First-principles data

Crystal; Symmetry; Case; Functional; Remark; Cell volume per atom [Å³ per atom]; expt.
Y4CdAuZn2; Pmm2; -; PBEsol; -; 22.7; -
Pt9LiAg2; P-3m1; -0.8% biaxial strain in the (0001) plane; PBEsol; -; 14.8; -
wurtzite AlAs; -; uniaxial strain ∥ [0001]: -1%; rVV10; -; 23.8; unstrained AlAs (F-43m): volume 22.67 Å³/atom (diffraction)
MnPt2Co3; C2/m; +1.5% uniaxial strain along [010]; HSE06; doubtful: the cell isn't fully relaxed; 14.0; -
Au7Ru; Fm-3m, #225; -; vdW-DF3-opt1; -; 16.8; -
Ba2CoLiN; P4/mmm, #123; -; LDA; -; 22.4; -
Au2NiSn; P4/nmm, #129; -; BEEF-vdW; -; 17.8; -
Fe2Co2Si; R-3m; -; PBEsol; -; 10.6; -
Co4Ge6Ti; I-42m, #121; -; r2SCAN; -; 14.3; -
F6IrZn; R-3, #148; -; PBEsol; -; 12.4; -
Mo2Se2TaTe4; P3m1, #156; -; r²SCAN+rVV10; -; 25.2; -
AgKO2; Pmmm, #47; -; MACE-MPA-0 (machine-learned potential); -; 16.8; -